{"compound": "Mg3BeAl8O16", "space_group": "P63mc", "method": "r²SCAN", "remark": "without LO-TO splitting", "top zone-centre optical mode [cm^-1]": 986}
{"compound": "Cu₂OF₂", "space_group": "Ibam, no. 72", "method": "r²SCAN", "remark": "has imaginary modes; without LO-TO splitting", "top zone-centre optical mode [cm^-1]": 638}
{"compound": "K₂Pb(OH)₆", "space_group": "R-3, no. 148", "method": "r²SCAN", "remark": "without LO-TO splitting", "top zone-centre optical mode [cm^-1]": 3468}
{"compound": "CaRh₃B₂", "space_group": "P6/mmm, no. 191", "method": "r²SCAN", "remark": "without LO-TO splitting", "top zone-centre optical mode [cm^-1]": 595}
{"compound": "Na4OI2", "space_group": "I4/mmm", "method": "r²SCAN", "remark": "without LO-TO splitting", "top zone-centre optical mode [cm^-1]": 380}
{"compound": "cubic PbMnO₃", "method": "r²SCAN+U", "remark": "has imaginary modes; without LO-TO splitting", "top zone-centre optical mode [cm^-1]": 482}
{"compound": "Sr₂CaS₃", "space_group": "P-3m1, no. 164", "method": "r²SCAN+rVV10", "remark": "without LO-TO splitting", "top zone-centre optical mode [cm^-1]": 297}
{"compound": "Fe₃TiO₆", "space_group": "P1, no. 1", "method": "r²SCAN+U", "remark": "without LO-TO splitting", "top zone-centre optical mode [cm^-1]": 677}
{"compound": "TlPTeO₅", "space_group": "P-1, no. 2", "method": "r²SCAN", "remark": "without LO-TO splitting", "top zone-centre optical mode [cm^-1]": 1119}
{"compound": "KGe₃TaO₉", "space_group": "P-6c2, no. 188", "method": "r²SCAN", "remark": "without LO-TO splitting", "top zone-centre optical mode [cm^-1]": 987, "lab value": "highest zone-centre phonon = 976 cm⁻¹ (powder, Raman)"}
{"compound": "LaMn₃Ga₄O₁₂", "space_group": "Im-3, no. 204", "method": "r²SCAN+U", "remark": "without LO-TO splitting", "top zone-centre optical mode [cm^-1]": 644}
{"compound": "post-perovskite CaSnO₃", "method": "r²SCAN", "remark": "without LO-TO splitting", "top zone-centre optical mode [cm^-1]": 694}
{"compound": "ZnTiF₆", "space_group": "Fm-3m, no. 225", "method": "r²SCAN", "remark": "has imaginary modes; without LO-TO splitting", "top zone-centre optical mode [cm^-1]": 682}
{"compound": "NaUI₄Cl₂", "space_group": "C2, no. 5", "method": "r²SCAN+U", "remark": "without LO-TO splitting", "top zone-centre optical mode [cm^-1]": 287}
{"compound": "CoVO₄", "space_group": "Cmcm, no. 63", "method": "r²SCAN+U", "remark": "without LO-TO splitting", "top zone-centre optical mode [cm^-1]": 968}
{"compound": "MgCuP", "space_group": "Pnma", "method": "r²SCAN", "remark": "without LO-TO splitting", "top zone-centre optical mode [cm^-1]": 338}
{"compound": "α-Eu₂GeS₄", "method": "r²SCAN", "remark": "without LO-TO splitting", "top zone-centre optical mode [cm^-1]": 399}
{"compound": "ZrP₂O₇", "space_group": "Pa-3, no. 205", "method": "r²SCAN", "remark": "has imaginary modes; without LO-TO splitting", "top zone-centre optical mode [cm^-1]": 1283}
{"compound": "BaCuAs₂O₇", "space_group": "P2₁/c, no. 14", "method": "r²SCAN", "remark": "without LO-TO splitting", "top zone-centre optical mode [cm^-1]": 911}
{"compound": "Sr₂CrN₃", "space_group": "P-1, no. 2", "method": "r²SCAN", "remark": "without LO-TO splitting", "top zone-centre optical mode [cm^-1]": 880}
{"compound": "Mg2Mn(PO4)2", "space_group": "P21/c", "method": "r²SCAN+U", "remark": "without LO-TO splitting", "top zone-centre optical mode [cm^-1]": 1130}
{"compound": "InTaO4", "space_group": "C2/m", "method": "r²SCAN", "remark": "without LO-TO splitting", "top zone-centre optical mode [cm^-1]": 910, "lab value": "InTaO4 (P2/c): highest zone-centre phonon = 829 cm⁻¹ (powder, Raman scattering)"}
{"compound": "RbAl(SeO4)2", "space_group": "P-3m1", "method": "r²SCAN", "remark": "has imaginary modes; without LO-TO splitting", "top zone-centre optical mode [cm^-1]": 1033}
{"compound": "CuSnOS", "space_group": "P4/nmm, no. 129", "method": "r²SCAN+rVV10", "remark": "has imaginary modes; without LO-TO splitting", "top zone-centre optical mode [cm^-1]": 604}